[DFT (PBE)] PbSSeSn in R3m: mean atomic volume = 27 A^3/atom
[DFT (PBEsol)] Al8P4Sb3As in R3m, -1.5% biaxial strain in the (0001) plane: mean atomic volume = 23 A^3/atom
[CHGNet 0.3.0 (machine-learned potential)] Fe₅NiO₈ in R-3m, -1.5% equibiaxial strain in (10-10) (remark: not the ground state): mean atomic volume = 11 A^3/atom
[PBE+D4] rock-salt barium monoselenide in Fm-3m: mean atomic volume = 36 A^3/atom; vs expt.: volume = 35.94 Å³/atom (diffraction)